Li2Mn3AlO8 in No. 12
functional: r2SCAN+U
CBM effective mass: 2.10 m_e

InGaBi in P21/m
functional: r2SCAN+rVV10
Ga–Ga nearest-neighbor distance: 2.74 Å
d_NN(In–Ga): 2.83 Å
d_NN(Ga–Bi): 2.89 Å

Mn2TiSe3 in No. 6
functional: HSE06
calculated electronic band gap: 0.33 eV

Ti3Ga in Pm-3n
functional: r2SCAN
mean atomic volume: 16.2 Å^3/atom
observed: Ti3Ga (P63/mmc): volume = 16.54 Å³/atom (diffraction)

Cs2CrO4 in Pnma
functional: r2SCAN with spin–orbit coupling
hole-band spin splitting: 0.00 meV
valence-band spin-splitting coefficient α: 0.00 eV Å
conduction-band spin splitting: 0.00 meV
spin-splitting strength α in the conduction band: 0.00 eV Å

BaAg2Ga in No. 194
functional: r2SCAN
real part of the dielectric constant at a wavelength of 633 nm: -6.0
dielectric loss factor ε″ at 633 nm wavelength: 11

Tl3PaV2Te6 in No. 12
functional: r2SCAN+rVV10 shifted to the HSE06 gap
calculated absorption onset energy minus bandgap: 0.64 eV
direct-transition absorption onset at α = 10 × 10⁴ cm⁻¹: 1.78 eV
optical absorption coefficient for vertical transitions at a wavelength of 589 nm: 23 per μm
limiting efficiency of a 0.5-micrometre-thick solar cell based on the direct absorption spectrum: 16.4 %

C23H45N3O3 in No. 1
functional: r2SCAN+rVV10
mean atomic volume: 7.6 Å^3/atom

Y3Ni2Rh2Si4 in No. 71
functional: r2SCAN
C_abs/V of a small sphere in water (400–700 nm): 21 μm²/μm³
C_abs/V of a small sphere in water (700–1350 nm): 6.2 μm²/μm³

S in No. 9
functional: r2SCAN+rVV10
DOS effective mass m_d* of the conduction band: 2.6 m_e
N_c at 300 K: 1.1e+20 cm^-3
energy difference between the first and second conduction bands: 0.41 eV
hole effective mass: 1.7 m_e
m*_DOS,h: 2.9 m_e
effective DOS N_v (T = 300 K): 1.3e+20 cm^-3

Sc2Zn4Al3 in Cmce
functional: r2SCAN
mean atoms-in-molecules (AIM) charge on Sc: 1.47 e
mean atoms-in-molecules (AIM) charge on Zn: -1.20 e
mean atoms-in-molecules (AIM) charge on Al: 0.63 e

LaZn4 in No. 139
functional: r2SCAN
La 5d contribution to N(E_F) in states per eV per La atom: 1.77
La 4f contribution to N(E_F) in states per eV per La atom: 0.11
Zn 3d contribution to N(E_F) in states per eV per Zn atom: 0.012